According to MS1, titanium(IV) selenide in P6_3mc, no. 186 (ε_biax = -1% in the (0001) plane) has a theoretical E_gap of 0.0 eV. Measurements on unstrained TiSe2 (1T, normal state (1x1x1), P-3m1) find a band gap of 0.07 eV (300 K, earlier equilibrium experiments).
At the HSE06 level, Pt3ZnPbSb in P1, no. 1 shows a DOS within ~0.4 eV of EF of 0.296 states/eV per atom.
According to SCAN, Sr2AuBiO6 in C2/m, no. 12 has a hole eff. mass (directional harmonic avg.) of 2.859 m0.
According to r²SCAN, Ti6CuGa2 in P-62m, no. 189 has an atomic volume of 16 A^3/atom.